When a sheet of 1T-Nb2CS2 (space group P-3m1) (2 layers) is calculated with PBE+D3(BJ), the mean NN distance is 2.327 Å, the geometric thickness (center to center of the outermost atoms) is 14.14 Å and the mean interlayer spacing ⟨d⟩ is 8.476 Å. We ran HSE06@PBE on the CdAs₂O₆(112̄0) surface (space group P3̄1m) (9.8 Å slab) and found that its EA is 5.76 eV. We ran r2SCAN meta-GGA on Sn₂Si₄C₃Ge₃ (space group Cm) and found that its unit cell dimension a is 19.10 Å, its lattice parameter b is 3.569 Å, its lattice parameter c is 6.021 Å, its ρ is 4.886 g/cm^3, its mean NN distance is 2.087 Å and its β angle of the conventional unit cell is 91.20 degrees. We ran DFT (PBE) on AgCrS₂ (space group R3m) and found that its unit cell dimension a is 3.548 Å, its lattice parameter c is 20.38 Å, its ρ is 5.021 g/cm^3, its mean NN distance is 2.416 Å and its minimum nearest-neighbour distance is 2.393 Å. As measured, AgCrS2 (R3m) has a = 3.488, c = 20.414 Å (4 K, diffraction). We ran rev-vdW-DF2 on the As_{Se} defect (next to 3 Ti) in ordered Ti₀.₅Hf₀.₅Se₂ (space group P3̄m1) (As doping level: 25%) and found that its DOS near EF (about ±0.4 eV) is 0.411 states/eV per atom. We ran r2SCAN meta-GGA on the Zr_{In} defect in corundum-type In₂O₃ (space group R3̄c) (site fraction 1/12) and found that its ΔE_sub is -4.05 eV. When the rock-salt SrO(001) surface (15.6 Å slab) is calculated with LAK, the calculated E_gap is 2.75 eV. Experimentally, bulk SrO (Fm-3m) has a band gap of 5.77 eV. When Mg (space group Cmcm) is calculated with revPBE, the DOS near EF (about ±0.4 eV) is 0.401 states/eV per atom, the direction-averaged Drude plasma frequency is 7.648 eV and the direction-averaged resistivity scaling figure of merit (ρ0λ) is 9.863 10⁻¹⁶ Ω m². When the In₂NP(100) surface (space group Pmn2₁) (7.6 Å slab) is calculated with DFT (PBEsol), the calculated E_gap is 0.85 eV. We ran r2SCAN meta-GGA on the Vac_{Cs}⁰ defect in ordered CsCl₀.₅Br₀.₅ (space group P4/mmm) (32-atom supercell, elemental reference states) and found that its E_f is 5.08 eV. We ran r2SCAN+D3(BJ) on WS3 (space group P4/ncc) and found that its calculated direct band gap is 1.074 eV. When the (10-10) surface of Al6As5P (space group P31m) (18.1 Å film) is calculated with HSE06 hybrid DFT, the calculated direct band gap is 2.352 eV.